At the r2SCAN+rVV10 level, Bi3 Ni3 Ti2 [C2/m] shows a cell volume per atom of 19.5 Å3/atom.
According to r2SCAN+rVV10, Ge3 Mo1 P5 [P63/mmc] has a cell volume per atom of 20.0 Å3/atom.
According to r2SCAN+rVV10, F13 H4 Mo2 N1 [P1] has a cell volume per atom of 11.3 Å3/atom.
According to r2SCAN+rVV10, As1 Br1 Ni1 Zn1 [P-3m1] has a cell volume per atom of 20.5 Å3/atom.
At the r2SCAN+rVV10 level, Ga1 Nb1 S5 W1 [P1] shows a cell volume per atom of 19.5 Å3/atom.
According to r2SCAN meta-GGA, O5 Sr1 Te1 Ti1 [P4/mmm] has a cell volume per atom of 14.6 Å3/atom.
At the r2SCAN meta-GGA level, C1 Mn6 V3 [I4/mmm] shows a cell volume per atom of 12.8 Å3/atom.
According to r2SCAN+U, Al2 Ni2 O5 [P-1] has a cell volume per atom of 9.4 Å3/atom.
According to r2SCAN+U, DyV2O4 [Fddd] has a cell volume per atom of 11.2 Å3/atom.
At the r2SCAN meta-GGA level, KGaSe2 [Cmc21] (no spin) shows a cell volume per atom of 36.5 Å3/atom.
At the r2SCAN meta-GGA level, C5 V6 [Cmmm] (ISPIN = 1) shows a cell volume per atom of 9.5 Å3/atom. As measured, C5 V6 (P3112) has a volume of 9.79 Å³/atom (diffraction).
According to r2SCAN meta-GGA, Co13 Pt3 [R3m] has a cell volume per atom of 11.8 Å3/atom.
At the r2SCAN+rVV10 level, In2 Se4 Te1 [I4/m] shows a cell volume per atom of 28.5 Å3/atom.
At the r2SCAN meta-GGA level, Mn2 Na3 P3 [P21/c] shows a cell volume per atom of 19.4 Å3/atom.
At the r2SCAN meta-GGA level, SnGe7P16 [P2/m] shows a cell volume per atom of 23.0 Å3/atom.
At the r2SCAN meta-GGA level, Ca4SnO5 [P-3m1] shows a cell volume per atom of 14.3 Å3/atom.
At the r2SCAN+U level, Ni1 O3 Sr1 Zn1 [Pmmm] shows a cell volume per atom of 11.9 Å3/atom.
At the r2SCAN meta-GGA level, Ag1 In2 Y2 [C2/m] shows a cell volume per atom of 25.5 Å3/atom.
According to r2SCAN+rVV10, Ni3 Pd1 Sb3 [Pbcm] has a cell volume per atom of 16.5 Å3/atom.
According to r2SCAN+rVV10, Ga2 Se5 Ta1 [P1] has a cell volume per atom of 24.1 Å3/atom.
At the r2SCAN+rVV10 level, As2 Cd2 Mg1 [P-3m1] shows a cell volume per atom of 22.0 Å3/atom.
According to r2SCAN meta-GGA, As5 Ca3 In1 W1 [P1] has a cell volume per atom of 25.1 Å3/atom.
At the r2SCAN meta-GGA level, Y2ZnRuO6 [P21/m] shows a cell volume per atom of 12.2 Å3/atom.
According to r2SCAN meta-GGA, Nb2 O8 W1 [Cm] has a cell volume per atom of 14.0 Å3/atom.